Ge3SSeTe [P3m1, trigonal]
functional: B3PW91
calculated E$_{g}$^dir: 1.470 eV

BGa$_{2}$LaO$_{6}$ [No. 155]
functional: PBE
calculated E$_{g}$^dir: 1.446 eV

rock-salt CaS
functional: PBEsol
calculated E$_{g}$^dir: 3.076 eV
measured: smallest direct gap = 5.3 eV

Li$_{2}$MoO$_{6}$Zr [No. 146]
functional: PBE0@PBE
calculated E$_{g}$^dir: 5.303 eV

Cu$_{2}$H$_{2}$OS [No. 6], -1.6% biaxial strain in the (001) plane
functional: mBJ
calculated E$_{g}$^dir: 0.894 eV

diamond cubic Si
functional: PBEsol
calculated E$_{g}$^dir: 2.511 eV
measured: smallest direct gap = 3.29 eV (at 300 K, by electroreflectance, on a single crystal)

ordered CdSe$_{0.5}$Te$_{0.5}$ [No. 156]
functional: PBE
calculated E$_{g}$^dir: 0.169 eV

MgGeO3 [R-3], on the lattice of MgSnO3
functional: HSE06@PBE
calculated E$_{g}$^dir: 3.653 eV
measured: unstrained MgGeO3 (Pbca): optical gap = 5.68 eV (polycrystal, 295 K, diffuse reflectance)

O$_{6}$TeTl$_{6}$ [No. 148], +2.25% uniaxial strain along [1-100], other dimensions held
functional: HSE06@PBE
calculated E$_{g}$^dir: 2.465 eV

ilmenite LiNbO$_{3}$
functional: PBEsol
remark: doubtful
calculated E$_{g}$^dir: 3.958 eV
measured: LiNbO3 (R3c): smallest direct gap = 3.8 eV (single crystal, optical absorption)

Cs$_{2}$Ge$_{3}$O$_{9}$Ti [No. 176], -1.5% biaxial strain in the (0001) plane
functional: PBE
calculated E$_{g}$^dir: 3.112 eV

ordered MoSe$_{1.5}$Te$_{0.5}$ [No. 156], -1.5% uniaxial strain along [11-20], other dimensions held
functional: HSE06@PBE
calculated E$_{g}$^dir: 1.760 eV
measured: MoSe1.5Te0.5 (alloy, P63/mmc): optical gap = 1.42 eV (1 layer, photoluminescence peak)

Li16Ta2N8O [R-3]
functional: HSE06@PBE
calculated E$_{g}$^dir: 4.638 eV

O$_{6}$Pb$_{2}$SnZr [No. 123]
functional: r2SCAN
calculated E$_{g}$^dir: 2.938 eV

Al$_{2}$As$_{6}$Ga$_{3}$Sc [No. 156]
functional: HSE06
calculated E$_{g}$^dir: 1.745 eV

Al$_{2}$InN$_{6}$Sc$_{3}$ [No. 8], +0.75% biaxial strain in the (001) plane
functional: r2SCAN+D3(BJ)
calculated E$_{g}$^dir: 1.617 eV

AlN [No. 225], -3% biaxial strain in the (001) plane, other dimensions held
functional: HSE06@PBE
calculated E$_{g}$^dir: 7.625 eV
measured: AlN (F-43m): smallest direct gap = 5.93 eV (film, spectroscopic ellipsometry)

ordered Ga$_{0.75}$Al$_{0.25}$N [No. 215], +3% biaxial strain in the (110) plane, other dimensions held
functional: LDA
calculated E$_{g}$^dir: 1.982 eV
measured: Ga0.75Al0.25N (alloy, P63mc): band gap = 3.95 eV (film, 106 nm, 300 K, spectroscopic ellipsometry)

ordered In$_{0.25}$Al$_{0.75}$N [No. 8]
functional: B3LYP
calculated E$_{g}$^dir: 4.013 eV

cubic perovskite I$_{3}$RbSn
functional: GW (G0W0 from PBE)
calculated E$_{g}$^dir: 0.755 eV

Al3GaSe6 [R3]
functional: PBE0
calculated E$_{g}$^dir: 2.047 eV

Cl$_{6}$K$_{2}$Sn [No. 225], at 1 GPa
functional: GLLB-SC
calculated E$_{g}$^dir: 4.425 eV

RbO3Cl [R3m], +1.6% uniaxial strain along [1-100], other dimensions held
functional: PBEsol+D3(BJ)
calculated E$_{g}$^dir: 5.442 eV

zinc-blende CdSe [F-43m], at 8 GPa
functional: HSE06
calculated E$_{g}$^dir: 1.526 eV
measured: CdSe (zincblende, F-43m) at ambient pressure: band gap = 1.7 eV (300 K)

O$_{3}$SnZn [No. 161], -2.4% biaxial strain in the (0001) plane
functional: PBE0@PBE
calculated E$_{g}$^dir: 3.632 eV
measured: unstrained O3SnZn (R3c): band gap = 3.4 eV

HfO$_{8}$Sn$_{3}$ [No. 115]
functional: GW (G0W0 from PBE)
calculated E$_{g}$^dir: 2.596 eV

AlInO$_{3}$ [No. 161], +1% uniaxial strain along [1-100]
functional: HSE06@PBE
calculated E$_{g}$^dir: 4.037 eV

Ba$_{3}$Sn$_{2}$ [No. 96]
functional: HSE06
calculated E$_{g}$^dir: 1.028 eV

P4S5 [P21/m], +5.4% shear strain between [100] and [010]
functional: PBEsol+D3(BJ)
calculated E$_{g}$^dir: 2.178 eV

CuPt-type In$_{0.5}$Ga$_{0.5}$P, at 1 GPa
functional: PBE
calculated E$_{g}$^dir: 0.788 eV
measured: In0.5Ga0.5P (CuPt-ordered, R3m) at ambient pressure: band gap = 1.8 eV (298 K, spontaneously ordered sample, approximate value)

tetragonal O$_{3}$PbTi [No. 99], +2.4% uniaxial strain along [100]
functional: PBEsol
calculated E$_{g}$^dir: 2.061 eV

Al$_{2}$CS [No. 160], -1% uniaxial strain along [11-20]
functional: PBE0
calculated E$_{g}$^dir: 3.276 eV